First-principles data

SevenNet-0 (machine-learned potential) gives orthorhombic Cr2Fe (space group No. 69) a volume of 11 Å³ per atom.
r2SCAN meta-GGA predicts that CoAg2Cu2 (space group I4/mmm) has a volume of 14 Å³ per atom.
GGA-PBEsol gives tetragonal BeCN2 (space group No. 122) a volume of 9 Å³ per atom.
r2SCAN+SOC predicts that Pd5Ag (space group C2/m) has a volume of 15 Å³ per atom.
GGA-PBEsol predicts that rhombohedral Y2AlIr3 (space group No. 166) has a volume of 17 Å³ per atom.
r2SCAN meta-GGA predicts that hexagonal Sr2ZnHg2Al (space group No. 187) has a volume of 27 Å³ per atom.
PET-OMAD-S (machine-learned potential) gives tetragonal AuAg5 (space group No. 123) a volume of 17 Å³ per atom.
r2SCAN meta-GGA predicts that rhombohedral Cd2Pt3Si (space group No. 166) has a volume of 17 Å³ per atom.
GGA-PBEsol gives SrCuO2 (space group Cmmm) a volume of 13 Å³ per atom.
r2SCAN+rVV10 gives monoclinic ScIrO4 (space group No. 14) a volume of 11 Å³ per atom.
GGA-PBEsol predicts that orthorhombic Y4P3Sb (space group No. 65) has a volume of 24 Å³ per atom.
GGA-PBEsol gives hexagonal HfV6Ge6 (space group No. 191) a volume of 15 Å³ per atom.
r2SCAN+D3(BJ) gives scheelite scandium orthovanadate a volume of 10 Å³ per atom. When ScVO4 (I41/amd) is measured, the volume is 11.72 Å³/atom (diffraction).
PET-MAD-S 1.6 (machine-learned potential) gives triclinic Hf5Ti3Ru2 (space group No. 1) a volume of 19 Å³ per atom.
r2SCAN meta-GGA predicts that orthorhombic Pd4Au5 (space group No. 71) has a volume of 16 Å³ per atom.
r2SCAN meta-GGA gives tetragonal RhZnBi4 (space group No. 123) a volume of 27 Å³ per atom.